[PET-MAD-S 1.6 (machine-learned potential)] rhombohedral ZrSiC2 (space group R3m) (remark: doubtful: the cell is unstable against strain in DFT): incompressibility = 157 GPa
[DFT-PBE] orthorhombic VNbN2 (space group Pmm2): incompressibility = 312 GPa
[PET-OMat-S (machine-learned potential)] monoclinic W2ZnMgO8 (space group P2): incompressibility = 136 GPa
[MACE-MPA-0 (machine-learned potential)] orthorhombic AlScAs2 (space group Pnma): incompressibility = 59 GPa
[PET-OMat-S (machine-learned potential)] Ta2NbP3 (space group P-62m): incompressibility = 157 GPa
[MACE-MPA-0 (machine-learned potential)] orthorhombic Li4SiO4 (space group Cmcm): incompressibility = 88 GPa
[DFT-PBEsol] Ga4AsSb3 (space group P-43m), on the lattice of Ga4PSb3: incompressibility = 63 GPa
[PET-MAD-S 1.6 (machine-learned potential)] tetragonal Y2InGaN4 (space group P4/mmm): incompressibility = 163 GPa
[PW91] cadmoselite (CdSe): incompressibility = 46 GPa [experiment: bulk modulus = 53 GPa]
[PET-OMat-S (machine-learned potential)] Ti2NbMoSi8 (space group Pmm2): incompressibility = 144 GPa
[DFT (LDA)] rhombohedral Sb2S3 (space group R-3m): incompressibility = 49 GPa [experiment: Sb2S3 (Pnma): bulk modulus = 26.9 GPa]
[DFT-PBE] rocksalt HfC: incompressibility = 241 GPa [experiment: bulk modulus = 242 GPa (B1 NaCl, 298 K)]
[DFT-PBEsol] trigonal Ga3As2Sb (space group P3m1), on the lattice of In3As2Sb: incompressibility = 19 GPa
[DFT-PBEsol] orthorhombic ZrGe3O8 (space group Cmmm): incompressibility = 219 GPa
[PET-OMAD-S (machine-learned potential)] orthorhombic W2CdMgO6 (space group Pmn2_1): incompressibility = 205 GPa
[SevenNet-0 (machine-learned potential)] Rh: incompressibility = 253 GPa [experiment: bulk modulus = 269 GPa]
[BLYP] orthorhombic NaAs (space group P2_12_12_1): incompressibility = 20 GPa
[PBE+D3(BJ)] AgAuS (space group Cmcm): incompressibility = 44 GPa
[PET-OMat-S (machine-learned potential)] hexagonal Cr2Sc (space group P6_3/mmc): incompressibility = 130 GPa
[SevenNet-l3i5 (machine-learned potential)] tetragonal SnCa6GeO2 (space group P4/mmm): incompressibility = 59 GPa
[MACE-MPA-0+D3(BJ) (machine-learned potential)] tetragonal GaYN2 (space group P-4m2): incompressibility = 117 GPa
[PET-OMAD-S+D3(BJ) (machine-learned potential)] InGa3SbAs3 (space group Pmm2): incompressibility = 61 GPa
[DFT-PBEsol] cubic WO3 (space group Pm-3m): incompressibility = 247 GPa [experiment: WO3 (P21/c): bulk modulus = 27 GPa]
[SevenNet-l3i5 (machine-learned potential)] MnCd4S5 (space group P3m1): incompressibility = 55 GPa
[EAM (force field)] tetragonal Pt3W4 (space group I4mm) (remark: doubtful: it relaxed to a cell whose proportions differ from the given one's by over 8%): incompressibility = 161 GPa
[MACE-MPA-0 (machine-learned potential)] orthorhombic SnAu2Ag (space group Pmm2): incompressibility = 81 GPa
[DFT (LDA)] NiRu3Si8 (space group Pm-3m): incompressibility = 180 GPa
[MACE-MPA-0 (machine-learned potential)] CuPt-ordered InGaAs2 (space group R3m): incompressibility = 53 GPa
[SevenNet-l3i5 (machine-learned potential)] tetragonal Mg2SrN2 (space group P4mm): incompressibility = 68 GPa
[PET-OMAD-S (machine-learned potential)] tetragonal CdMg2SbCl3 (space group P4/mmm): incompressibility = 49 GPa
[DFT-r2SCAN] cubic FeBaO3: incompressibility = 160 GPa [experiment: bulk modulus = 120 GPa (powder X-ray diffraction in a diamond-anvil cell to 50 GPa)]
[MACE-MPA-0 (machine-learned potential)] rhombohedral Co3IrSi4 (space group R3): incompressibility = 252 GPa